MS-PBEl run on cubic AlNiPdHf (space group #216) finished: density of states within about 0.2 eV of the Fermi level = 0.632 states/eV per atom, mean Fermi velocity = 4.373 10⁵ m/s
vdW-DF-cx run on Zr4MoN4 (space group I4/m) finished: density of states within about 0.2 eV of the Fermi level = 0.241 states/eV per atom
HSE06 hybrid DFT run on orthorhombic NiPdCo2Ru4 (space group #38) finished: density of states within about 0.2 eV of the Fermi level = 0.427 states/eV per atom, spin polarisation near the Fermi level = 7.98 %, largest spin moment on one atom = 2.238 μB
sX-LDA run on cubic Re4TaTi (space group #216) finished: density of states within about 0.2 eV of the Fermi level = 0.922 states/eV per atom
DFT (PBEsol) run on monoclinic FeLa2MgO6 (space group #12) finished: density of states within about 0.2 eV of the Fermi level = 0.535 states/eV per atom, spin polarisation near the Fermi level = -100 %, largest spin moment on one atom = 1.665 μB
rev-vdW-DF2 run on orthorhombic Pb2InPd2RuMg3 (space group #38), at the lattice parameters of Mg3RuPd2InGe2 (remark: doubtful) finished: density of states within about 0.2 eV of the Fermi level = 0.387 states/eV per atom
r2SCAN meta-GGA run on monoclinic Sn6AgNi2 (space group #12), (001) biaxial strain, ε = -0.75% finished: density of states within about 0.2 eV of the Fermi level = 0.420 states/eV per atom, energy relative to the unstrained cell = 0.525 meV/atom, mean in-plane stress, positive in tension = -0.457 GPa
BLYP run on orthorhombic CuSr2O3 (space group #71), (100) biaxial strain, ε∥ = +3%, ε⊥ = 0 finished: density of states within about 0.2 eV of the Fermi level = 0.126 states/eV per atom
r2SCAN meta-GGA run on orthorhombic FeLaO3 (space group #74) finished: density of states within about 0.2 eV of the Fermi level = 0.170 states/eV per atom, spin polarisation near the Fermi level = -21.62 %, largest spin moment on one atom = 4.034 μB, energy relative to the P4/mbm structure = -26.78 meV/atom [lab value: FeLaO3 (Pnma): ordered moment 3.77 μB (powder, for Fe, time-of-flight neutron diffraction)]
vdW-DF run on Co2S (space group Cmcm), at 8 GPa finished: density of states within about 0.2 eV of the Fermi level = 0.891 states/eV per atom
SCAN+rVV10 run on orthorhombic IrMg2Ca (space group #63), (001) biaxial strain, ε = +0.5% finished: density of states within about 0.2 eV of the Fermi level = 0.392 states/eV per atom
r2SCAN meta-GGA run on orthorhombic Pb3SeTe2 (space group #65), pressure: 6 GPa finished: density of states within about 0.2 eV of the Fermi level = 0.483 states/eV per atom